WMoO₆ (Pmn2₁, #31), sheet, 1-layer-thick film by rev-vdW-DF2 -> hole mass (harmonic mean over directions) 1.207 m_e
MnBi2Se2Te2 (P1) by LDA -> computed widest gap near the Fermi level 0.618 eV, computed gap between filled and empty levels 0.618 eV
Sn₂GeSiO₈ (P2, #3), neutral germanium-on-silicon antisite, 48 atoms/cell by r2SCAN -> mean outward shift of the defect site's first shell of neighbours 0.077 Å, largest shift of a host atom 0.093 Å
WMo₂VSO₇ (Cm, #8) by PET-OMAD-S (machine-learned potential) (remark: doubtful: it includes the strain energy of another functional's geometry) -> energy of mixing from WMo2VS8 and WMo2VO8 in the Cm structure 22.33 meV/atom
bcc columbium, (001) slab, film thickness 16.5 Å by SevenNet-0 (machine-learned potential) -> surface energy 2.6 J/m2 [measured: Nb (Im-3m): mean surface energy 2.1 J/m² (high temperature, near melting point)]
Ruddlesden-Popper Ba2PbO4 (I4/mmm), (001) surface, 19.9 Å film by SevenNet-0 (machine-learned potential) -> surface energy 0.5 J/m2
MnPtSe3S, sheet by r2SCAN (remark: doubtful) -> electron affinity 5.3 eV
Al₂InGa₉Se₁₂ (P31m, #157) by LDA (remark: doubtful: it includes the strain energy of another functional's geometry) -> formation energy -0.6 eV/atom
GeSi₃ (P2/m, #10) by PBE -> computed widest gap near the Fermi level 0.472 eV, computed gap between filled and empty levels 0.472 eV
YAgF₄ (R3̄m, #166) by HSE06 -> computed band gap 4.4 eV
α-CsHF2 (I4/mcm) by PBEsol -> volume 18 Å³/atom
Si₇C (P4̄3m, #215), substitutional fluorine on the carbon site, on 1 of 4 sublattice sites by PBE -> mean distance from the doped site to its 4 nearest neighbours 2.807 Å, change in volume per atom 5.090 %
HfTiSi₄ (Amm2, #38), substitutional gallium on the silicon site (site 3 of 4), x_Ga = 12.5% by PBEsol -> density of states within about 0.4 eV of the Fermi level 0.248 states/eV per atom
Sn₂Si₃C₄Ge (Cm, #8) by PBE -> density of states within about 0.4 eV of the Fermi level 0.094 states/eV per atom
ThGeO₄ (thorium orthogermanate) (I4₁/amd, #141) by MACE-MPA-0 (machine-learned potential) -> shear modulus (Hill average) 54.55 GPa, Young's modulus (Hill average) 145.8 GPa, elastic constant C11 244.1 GPa, elastic constant C12 58.34 GPa, elastic constant C13 109.7 GPa, elastic constant C33 331.6 GPa
FeB-type titanium monosilicide (Pnma, #62), neutral silicon self-interstitial, 32-site supercell, μ_Ti at the Ti-rich limit by PBE -> formation energy 5.4 eV
rhombohedral bismuth(III) iodide, sheet, number of layers: 3 by PBE+D3(BJ) -> ionization potential 6.4 eV [measured: BiI3 (R-3): ionisation energy 6.3 eV (film, ultraviolet photoelectron spectroscopy)]
SnTiO₄ (P312, #149) by rigid-ion Morse (force field) (remark: doubtful) -> volume 26 Å³/atom
Na₂CeYSe₄ (C2/m, #12), (010) slab, film thickness 4.2 Å by PBEsol -> magnetic moment 0.1 μB/atom
GeSiN₂O (Cc, #9), (010) slab, film thickness 8.5 Å by SevenNet-0 (machine-learned potential) -> surface energy 1.8 J/m2
WMoGe2Si2 (Cm) by PET-OMat-S (machine-learned potential) (remark: without LO-TO splitting) -> highest zone-center phonon 351 cm-1
rock-salt strontium monoxide (Fm3̄m, #225), (001) slab, film thickness 12.8 Å by rigid-ion Morse (force field) -> surface energy 0.6 J/m2
1T-titanium(IV) telluride (P3̄m1, #164), sheet, 1-layer-thick film by rev-vdW-DF2 -> formation energy -0.6 eV/atom
SnSSe (Cm, #8), sheet, number of layers: 2 by HSE06@PBE -> computed band gap 1.5 eV [measured: SnSSe (alloy, P-3m1): band gap 1.59 eV (nanostructure, diffuse reflectance)]